Task: estimate the r²SCAN+D3 result for Eu3Fe5O12 [Ia-3d].
Answer: elastic constant C33 259 GPa, elastic constant C44 68.8 GPa and elastic constant C66 68.8 GPa
Experimentally, it has a C44 of 76.2 GPa (ultrasonic velocities).

Q: What does r2SCAN give for chalcopyrite silver aluminum disulfide [I-42d]?
A: The volume is 21.2 Å³/atom.
In the lab, it shows a volume of 20.80 Å³/atom (diffraction).

Q: What does DD-r²SCANH with spin-orbit coupling give for RbSc(SeO3)2 [P63mc] (on the r2SCAN structure)?
A: The calculated least direct gap is 7.67 eV.
Measurements on it find an optical gap of 4.9 eV (298 K, UV-vis diffuse reflectance).

Task: estimate the r²SCAN+D4 result for AgAsSe2 [R-3m].
Answer: lattice constant a 3.876 Å and lattice constant c 19.488 Å
In the lab, it shows a = 3.915, c = 20.376 Å (diffraction).

Task: estimate the DD-r²SCANH with spin-orbit coupling result for Bi3O4Cl [C2/c] (at the r²SCAN equilibrium geometry).
Answer: calculated least direct gap 4.03 eV

Q: What does HSE06+D3 give for Ni2VGa [Fm-3m]?
A: The volume is 11.8 Å³/atom.
Experimentally, it has a volume of 12.23 Å³/atom (diffraction).

Task: estimate the PBEsol result for D024 TiNi3.
Answer: formation energy -0.51 eV/atom
As measured, it has a formation enthalpy of -33.5 kcal/mol (hexagonal, 298 K).

Q: What does r²SCAN0 give for α-titanium?
A: The Debye temperature is 554 K.
Measurements on it find a Debye temperature of 420 K (hcp, determined near 4 K).

Q: What does revTPSS give for TiRh intermetallic [P4/mmm]?
A: The magnetic moment is 0.00 μB/atom.

Task: estimate the AM05 result for Ce3Pd3Bi4 intermetallic [I-43d].
Answer: formation energy -0.78 eV/atom

Task: estimate the optB86b-vdW result for SbSBr (antimony sulfide bromide) [Pnma].
Answer: formation energy -0.49 eV/atom

Task: estimate the r2SCAN result for monoclinic aluminium molybdate (after r2SCAN+rVV10 structural relaxation) (remark: of the electrons alone, at long wavelengths).
Answer: refractive index 1.78 and birefringence 0.0213

Task: estimate the rVV10 result for CaZn2 intermetallic [Imma].
Answer: bulk modulus 45 GPa

Task: estimate the r2SCAN result for ZnWO4 (zinc tungsten oxide) [P2/c].
Answer: volume 11.0 Å³/atom
In experiments on it, the volume is 11.03 Å³/atom (diffraction).

Task: estimate the r²SCAN+D3 result for gahnite (zinc aluminate).
Answer: isotropic shear modulus 111 GPa, isotropic Young's modulus 283 GPa, isotropic Poisson's ratio 0.282, elastic constant C11 310 GPa, elastic constant C12 170 GPa and elastic constant C13 170 GPa
As measured, it has a shear modulus of 95.1 GPa (gahnite, Voigt-Reuss-Hill average, Brillouin scattering), a Young's modulus of 242 GPa (spinel, ceramic, fully dense), a C11 of 295 GPa (spinel, single crystal, 298 K, Brillouin scattering) and a C12 of 163 GPa (spinel, single crystal, 298 K, Brillouin scattering).

Q: What does PBEsol give for orthorhombic GeS2 [Fdd2]?
A: The formation energy is -0.33 eV/atom.
Experimentally, GeS2 (phase not stated) has a formation enthalpy of -125.4 kJ/mol (298 K).

Q: What does r2SCAN give for YNiAl2 [Cmcm]?
A: The cohesive energy is 4.67 eV per atom.

Task: estimate the r²SCAN0 result for Na2ZnGe2S6 [Cc] (at the r²SCAN equilibrium geometry).
Answer: calculated least direct gap 4.45 eV
In experiments on it, the band gap is 3.25 eV.

Q: What does RPBE give for Li3NiCoMnO6 [C2]?
A: The lattice constant a is 5.059 Å, the lattice constant b is 8.718 Å, the lattice constant c is 5.123 Å and the cell angle β is 109.36 degrees.

Task: estimate the r2SCAN result for rock salt yttrium mononitride [Fm-3m].
Answer: volume 14.7 Å³/atom
As measured, it has a volume of 14.65 Å³/atom (diffraction).

Q: What does G₀W₀@HSE06 give for demicheleite-(I) (bismuth sulfide iodide) [Pnma] (after r2SCAN+rVV10 structural relaxation)?
A: The calculated least direct gap is 2.82 eV.
When BiSI (Pnma) is measured, the smallest direct gap is 1.63 eV (room-temperature photoluminescence peak).

Q: What does BLYP give for rock salt europium(II) selenide?
A: The spin moment of Eu is 6.84 μB.
Experimentally, it has an ordered moment of 6.96 μB (NaCl type, for Eu, extrapolated to 0 K).

Q: What does HSEsol give for rutile FeF2 [P42/mnm]?
A: The volume is 11.8 Å³/atom.
Experiment gives FeF2 (P42/mnm) a volume of 12.17 Å³/atom (diffraction).

Task: estimate the RPBE result for BaHgS2 [Pmc21].
Answer: lattice constant a 4.340 Å, lattice constant b 14.882 Å and lattice constant c 7.573 Å
In experiments on it, a = 4.217, b = 14.409, c = 7.335 Å (296 K, diffraction, on the paper's own axes).

Task: estimate the HSEsol result for chalcopyrite cadmium tin diarsenide [I-42d].
Answer: calculated least direct gap 0.25 eV
As measured, it has a band gap of 0.26 eV (chalcopyrite).

Q: What does SCAN give for PtSe2 (platinum(IV) selenide) [P-3m1]?
A: The calculated band gap is 0.60 eV.
Measurements on PtSe2 (1T, P-3m1) find a band gap of 0.62 eV (film, bilayer, scanning tunneling spectroscopy).

Q: What does HSE06 give for CsCl-type TlI [Pm-3m]?
A: The formation energy is -0.70 eV/atom.
In experiments on TlI (Cmcm), the formation enthalpy is -123.8 kJ/mol, or -0.6416 eV/atom (298 K).

Q: What does revPBE give for CdP4 [P21/c]?
A: The formation energy is -0.08 eV/atom.

Task: estimate the r²SCAN0 result for ZrIr [Pm-3m].
Answer: lattice constant a 3.295 Å
As measured, it has a = 3.318 Å (B2).

Q: What does optB88-vdW give for parascandolaite (potassium magnesium trifluoride)?
A: The calculated band gap is 7.30 eV.

Task: estimate the vdW-DF-cx result for VAu2 intermetallic [Cmcm] (remark: in its own antiferromagnetic order).
Answer: magnetic moment 0.00 μB/atom

Task: estimate the rVV10 result for B1 rubidium iodide.
Answer: TO phonon at Γ 82.8 cm⁻¹
Experimentally, it has a zone-centre TO phonon of 74.75 cm⁻¹ (300 K).